Calculated properties

| Crystal | Space group | Case | Method | V/N [Å^3/atom] | experiment |
|---|---|---|---|---|---|
| monoclinic barium aluminate | C2 | ε_[001] = -3.6%, uniaxial | rigid-ion Morse (force field) | 14.4 | unstrained BaAl2O4 (P6322): volume 14.88 Å³/atom (diffraction) |
| B1 zirconium carbide | - | - | HSE06 | 12.9 | volume 12.98 Å³/atom (298 K, diffraction) |